[r²SCAN+rVV10] MoBr4 (C2/m): largest spin moment on one atom = 0.826 μB
[LDA] ordered LiVSe1.5S0.5 (#156) (remark: doubtful: it includes the strain energy of another functional's geometry): formation energy = -1.12 eV/atom
[PBEsol+SOC] VCu3 (#194) (remark: not the ground state): calculated band gap = 0.00 eV
[PBEsol] RbCaLuF6 (#174): electron effective mass = 0.52 m_e
[OFR2] BaFeSbO6 (#149), opposite spins on successive (10-11) layers: calculated band gap = 1.24 eV
[HSE06] RbKS5 (Cm), on the lattice of RbKSe5: calculated smallest direct gap = 2.218 eV, hole mass (harmonic mean over directions) = 0.998 m_e
[evGW0@r²SCAN] orthorhombic BaCu2Se2, ε_biax = +1.2% in the (001) plane: calculated smallest direct gap = 1.286 eV [observed: unstrained BaCu2Se2 (Pnma): band gap 1.63 eV (diffuse reflectance)]
[PBE0] Al3GaN3P (#8) (remark: doubtful: it includes the strain energy of another functional's geometry): energy relative to the Pm order = -1.617 meV/atom
[PBEsol] AuGaTeSe (#99): formation energy = -0.16 eV/atom
[LDA] WNi7 (Fm-3m): density of states within about 0.2 eV of the Fermi level = 1.129 states/eV per atom
[AM05] LaRuGe (#129): volume = 21.4 Å³/atom
[WC] half-Heusler TiPtGe (F-43m): hole mass (harmonic mean over directions) = 0.648 m_e
[HSE03] Ba2MnO3 (#164), under 4 GPa pressure: largest spin moment on one atom = 4.581 μB
[PET-OMat-S (machine-learned potential)] ordered CoMoSi1.5Ge0.5 (#99): elastic constant C11 = 187.9 GPa, elastic constant C12 = 205.4 GPa, elastic constant C13 = 148.9 GPa, elastic constant C33 = 239.4 GPa, elastic constant C44 = 53.12 GPa
[r²SCAN+D3(BJ)] Mg3Y2LuN3O3 (C2/m) (remark: doubtful): hole mass (harmonic mean over directions) = 0.344 m_e
[HSE06] GdY3Lu4O12 (Pm) (remark: doubtful: it includes the strain energy of another functional's geometry): formation energy = -3.61 eV/atom
[BEEF-vdW] Sr2Pd3ZnGe4 (#115), uniaxial [001] strain of +0.5%: density of states within about 0.2 eV of the Fermi level = 0.456 states/eV per atom
[PBEsol] Sb2S3, 2D slab, -0.8% uniaxial strain along the shortest lattice vector: electron affinity = 4.19 eV
[HSE06] YPt2NiGa4 (#166): volume = 16.4 Å³/atom
[PBEsol+D3(BJ)] CsSnI2Br (#47): formation energy = -1.34 eV/atom
[PET-MAD-S 1.6 (machine-learned potential)] Y10CdAg (#65): energy relative to the I4/mmm order = 0.113 meV/atom
[HSE06] LiAgAl2Sn2Se8 (Imm2), +1.5% uniaxial strain along [001], other dimensions held: onset of strong absorption (10 per μm) = 2.765 eV, reflectance at 589 nm = 24.13 %, refractive index at 589 nm = 2.872, extinction coefficient at 589 nm = 0.387, refractive index at 193 nm = 2.217, extinction coefficient at 193 nm = 2.357
[r²SCAN] Tl2SCl4Br2 (#139), lattice fixed to that of Cs2SCl4Br2: hole mass (harmonic mean over directions) = 1.833 m_e
[PBEsol] ordered TiRu2Sn0.25Ge0.75 (#221): calculated band gap = 0.00 eV